Simulation summary

compound & symmetry & case & lab value & functional & remark & result \\
\hline
Pd$_5$Ag & P4/mmm, no. 123 & neutral palladium vacancy (site 3 of 3), 54-atom cell & - & GGA-PBEsol & - & density of states within about 0.4 eV of the Fermi level 1.394 states/eV per atom \\
Sn2InSbTe5 & P21 & Cd substituting for Sb, 1 in 4 & - & HSE & - & calculated widest gap near the Fermi level 0.908 eV; calculated gap between filled and empty levels 0.000 eV \\
Pb$_3$Sn$_2$S$_3$Te$_2$ & Cm, no. 8 & neutral tin vacancy (next to 4 S and 2 Te), 30-atom cell & - & HSE & - & calculated gap between filled and empty levels 0.506 eV \\
Fr$_2$Ni$_3$S$_4$(110) surface & Fmmm, no. 69 & 10.1 Å film & - & GGA-PBEsol & - & surface energy 0.77 J/m2 \\
TiIrZnGa & F-43m, no. 216 & - & - & r2SCAN+SOC & doubtful: it includes the strain energy of another functional's geometry & formation energy -0.57 eV/atom \\
IrO$_2$ (iridium oxide) & P4$_2$/mnm, no. 136 & titanium on the iridium site, 1 in 8 & - & optB88-vdW & - & density of states within about 0.4 eV of the Fermi level 0.426 states/eV per atom \\
Pd$_3$Cu$_3$In$_2$ & Pmmm, no. 47 & platinum on the palladium site (site 2 of 3), 1 in 12 & - & HSE & - & substitution energy -0.01 eV \\
TiV$_2$N(100) surface & P4/nmm, no. 129 & 4.5 Å film & - & r2SCAN+D3(BJ)-ATM & - & surface energy 3.13 J/m2 \\
Ge3SSeTe & Cm & - & - & GGA-PBEsol & - & shortest distance between two atoms 2.515 Å \\
Fe$_2$GeO$_5$ & Cmcm, no. 63 & - & - & HSE & doubtful: it includes the strain energy of another functional's geometry & formation energy -1.68 eV/atom \\
Nb$_3$W$_2$Mo(110) surface & P4mm, no. 99 & 9.0 Å film & - & HSE12+SOC & - & calculated band gap 0.00 eV \\
PdAuIn$_2$(110) surface & P4/mmm, no. 123 & 4.7 Å film & - & GGA-PBEsol & - & surface energy 0.67 J/m2 \\
Th$_4$PNAs$_2$O$_2$ & Pm, no. 6 & - & - & GGA-PBEsol & - & volume 21.1 Å³/atom \\
Zr4C2O & C2/m & - & - & HISS & - & calculated band gap 0.00 eV \\
La$_6$RuIr$_2$Rh & R3, no. 146 & neutral iridium vacancy (next to 6 La and 1 Rh), 30-atom cell, from the pure elements & - & r2SCAN+D3(BJ)-ATM & - & formation energy 1.42 eV \\
Ag$_3$Cu & - & (0001) surface slab, about 9 Å thick, with Au for the outermost Ag & - & GGA-PBEsol & doubtful & work function 5.00 eV \\
PdCo$_2$Ge$_2$(100) surface & P4/mbm, no. 127 & 6.8 Å film & - & PBEsol+DMFT & - & largest lasting moment of a d shell in the paramagnet 1.077 μB; largest instantaneous moment of a d shell 1.660 μB; mass enhancement of the quasiparticles 2.853 \\
PtGaSi & F-43m, no. 216 & lead on the silicon site, 1 in 8 & - & GGA-PBEsol & - & density of states within about 0.4 eV of the Fermi level 0.308 states/eV per atom \\
NaLiZnTe2 & P3m1 & (11-20) surface, 8.8 Å film & - & HSE & - & calculated band gap 2.70 eV \\
Na$_4$CdHgSn$_2$Se$_8$ & P-42m, no. 111 & - & - & HSE & - & calculated band gap 2.14 eV \\
MnCo4Ni8 & C2/m & - & - & GGA-PBEsol & - & lowest optical phonon at the zone centre (negative if imaginary) 98.53 cm⁻¹ \\
Cs$_2$LiCoC$_6$N$_6$ & Fm-3m, no. 225 & - & - & r²SCAN & - & lattice constant a 10.46 Å \\
CrSiTe$_3$ (chromium silicon telluride) & R-3, no. 148 & - & ordered moment 2.8 μB (rhombohedral van der Waals layered, single crystal, for Cr, 2 K, isothermal magnetization) & r2SCAN+D3(BJ) & - & largest spin moment on one atom 3.318 μB \\
Pt$_2$Ga$_2$Al(10-10) surface & P-3m1, no. 164 & 11.0 Å film & - & GGA-PBEsol & - & work function 4.87 eV \\
Ag$_2$CdSiS$_2$Se$_2$ & P1, no. 1 & - & - & GGA-PBEsol & - & hole mass (harmonic mean over directions) 0.992 m_e \\
Ta2RuPt & C2/m & (001) surface, 14.5 Å film & - & PET-OMat-S (machine-learned potential) & - & surface energy 2.14 J/m2 \\
α-PbO2-type tin dioxide & - & ruthenium on the tin site, 1 in 8 & - & r²SCAN & - & lattice constant a 4.694 Å; lattice constant b 5.721 Å; lattice constant c 5.242 Å; mean distance from the doped site to its 6 nearest neighbours 2.009 Å; change in volume per atom -1.121 % \\
SrGa2Si2 & P-3m1 & (11-20) surface, 4.2 Å film & - & MS-PBEl & doubtful: it includes the strain energy of another functional's geometry & surface energy 0.64 J/m2 \\
La$_2$Rh$_3$GaSi$_4$ & P-4m2, no. 115 & neutral silicon vacancy (site 2 of 3), 30-atom cell, from the pure elements & - & GGA-PBEsol & - & formation energy 2.19 eV \\
SeS & P212121 & As substituting for S (site 2 of 2), 1 in 16 & - & r2SCAN+D3(BJ) & - & net spin moment of the cell 1 μB; largest spin moment on one atom 0.268 μB \\
Zn4HfSnO8 & P2/m & neutral H interstitial, 28-atom cell, from the pure elements & - & DFT-LDA & doubtful: it includes the strain energy of another functional's geometry & formation energy -0.04 eV \\
KSrRhH$_6$ & F-43m, no. 216 & - & - & HSE & - & mean electron effective mass 0.59 m_e \\